First-principles data

Hf2ZrTiS8 (hafnium zirconium titanium sulfide) (space group Pm), 2D slab, layer count 1; TASK; IP 6.7 eV
YPd9In2 intermetallic (space group P4/mmm), neutral O interstitial, 24-atom cell, μi = μi(pure element); vdW-DF2 (remark: doubtful: it includes the strain energy of another functional's geometry); formation energy -0.1 eV
Mo4CoGaSe2S6 (space group R3m); PET-OMat-S (machine-learned potential); transverse wave speed cT in a polycrystalline solid 2.783 km s⁻¹; Debye temperature ΘD from the average sound velocity 353.6 K
Zr8Se3S (space group Imm2); PET-OMAD-S (machine-learned potential); Hill shear modulus 49.84 GPa; Young's modulus (Voigt–Reuss–Hill average) 129.2 GPa; highest phonon frequency at q = 0 for the cell used in the calculation 284.9 cm-1; Zr2S–Zr2Se mixing energy (P63/mmc endmembers as reference) 6.741 meV atom⁻¹; polycrystalline Poisson's ratio ν (Hill average) 0.296; polycrystalline P-wave velocity 5.082 km s⁻¹
Ga8P3As2Sb3 (space group P3m1), Si substituting for Ga (next to 1 P and 3 Sb), 1 in 24; r2SCAN+rVV10; substitutional energy 1.2 eV
CrPd2Au6 intermetallic (space group C2/m), (001) facet, t_film = 6.1 Å; TM (remark: not the ground state); D(E) averaged from about 0.2 eV below to about 0.2 eV above EF 0.558 states/eV per atom; spin polarisation near the Fermi level 30.61 %; maximum site-projected spin moment 3.434 μB
VHfNbC3 (vanadium hafnium niobium carbide) (space group P3m1); PBEsol; formation energy -0.7 eV per atom
NaIn2BiI6 (sodium indium bismuth iodide) (space group R3); PBEsol; one-third of the trace of the high-frequency dielectric tensor 5.806; static refractive index n(0) averaged over directions 2.410
YLuZr2Co2Ni2Al2 (space group Pmm2); PBEsol; D(E) averaged from about 0.4 eV below to about 0.4 eV above EF 0.920 states/eV per atom; YZrCoNiAl–LuZrCoNiAl mixing energy (Pmm2 endmembers as reference) -0.914 meV atom⁻¹
W2Se3Te (space group Pm), 2D slab, 2 monolayers; r2SCAN+D3(BJ); cleaving energy 0.4 J m⁻²
cotunnite PbCl2 (space group Pnma); GW (G₀W₀@r2SCAN); theoretical min. direct gap 4.703 eV; vs observed: band gap 4.86 eV (probably a direct gap, at an unstated temperature, from optical spectra, on microcrystals embedded in NaCl)
YZn4Ga2 intermetallic (space group Cmmm); r2SCAN-L; D(E) averaged from about 0.2 eV below to about 0.2 eV above EF 0.295 states/eV per atom
rhombohedral perovskite LaCuO3, substitutional As impurity at the Cu site, 1 out of 8; SevenNet-l3i5 (machine-learned potential); substitutional energy -3.2 eV
Cs2BaI4 (cesium barium iodide) (space group C2/m); r2SCAN; theoretical min. direct gap 4.060 eV
Fe2Nb2O7 (iron niobium oxide) (space group C2/m), (010) facet, t_film = 8.1 Å; r2SCAN+rVV10; surface formation energy 0.7 J m⁻²
Sn4PtS8Se2 (space group Cm), 2D slab, layer count 1; HISS; conduction band minimum below the vacuum level 4.7 eV